1. CuCs2AsF6 in P4/mmm, tetragonal: SevenNet-0 (machine-learned potential) C44 14.04 GPa, Poisson's ratio νH in the Hill approximation 0.301, speed of sound (longitudinal, polycrystalline) 3.453 km s⁻¹, polycrystalline transverse sound velocity 1.843 km s⁻¹, Debye temperature from elastic wave velocities 229.3 K
2. B7N6P in I-4m2, tetragonal, (001) in-plane biaxial strain of +2.25%: DFT (PBEsol) total energy per atom referenced to zero strain 12.12 meV per atom, average of the two in-plane principal stresses (tension taken as positive) 13.97 GPa
3. WMo3S3Se5 in P3m1: GFN1-xTB (tight binding) hole effective mass mh* harmonically averaged over directions 1.151 m_e
4. ordered In0.25Ga0.75As0.75Sb0.25 in Cm, monoclinic, uniaxial strain ε = +4.5% along [001]: DFT (PBEsol) total energy per atom referenced to zero strain 13.48 meV per atom, axial stress under uniaxial loading (tensile positive) 3.757 GPa
5. InAgO in P4/mmm: DFT (r2SCAN) electronic density of states near the Fermi level (within about 0.2 eV) 0.155 states/eV per atom, mean carrier speed at the Fermi energy 7.214 10⁵ m/s, C11 91.24 GPa, C12 79.01 GPa, C13 51.70 GPa, C33 214.9 GPa
6. AuNa3H4O4 in Cm, monoclinic: DFT (PBE) calculated minimum direct band gap 0.203 eV
7. Gd2Si2O7 in C2/m, monoclinic: PBE+U net spin moment 1.27 μB/atom
8. ordered Sn0.25Ge0.75Te in C2/m, monoclinic: DFT-LDA Voigt–Reuss–Hill shear modulus 40.00 GPa, Young's modulus (Voigt–Reuss–Hill average) 96.12 GPa, Poisson's ratio νH in the Hill approximation 0.201, speed of sound (longitudinal, polycrystalline) 4.034 km s⁻¹, polycrystalline transverse sound velocity 2.466 km s⁻¹, Debye temperature from elastic wave velocities 271.1 K [measured: Sn0.25Ge0.75Te (alloy, R3m): longitudinal speed of sound = 3 km/s (resonant ultrasound spectroscopy), transverse speed of sound = 1.6 km/s (resonant ultrasound spectroscopy); Sn0.25Ge0.75Te (alloy, R3m): shear modulus = 16.5 GPa (resonant ultrasound spectroscopy at room temperature), Young's modulus = 42.9 GPa (resonant ultrasound spectroscopy at room temperature), Poisson's ratio = 0.29 (resonant ultrasound spectroscopy at room temperature)]
9. ordered Hf0.5Zr0.5O2 in I4_1/a, tetragonal: SevenNet-l3i5+D3(BJ) (machine-learned potential) ΔHf -3.48 eV atom⁻¹
10. β-HGaO2 in Pmn2_1, orthorhombic: B3LYP calculated minimum direct band gap 5.567 eV [measured: HGaO2 (α, Pnma): optical gap = 5.27 eV (direct allowed transition, sol-gel dip-coated film on quartz, UV-VIS absorption)]
11. CrO in P4_2/mmc, tetragonal, (001) in-plane biaxial strain of +0.8%: SCAN CBM effective mass 0.88 m_e
12. beta-SiBr4, uniaxial strain ε = -0.75% along [001]: rev-vdW-DF2 total energy per atom referenced to zero strain 0.177 meV per atom, axial stress under uniaxial loading (tensile positive) -0.092 GPa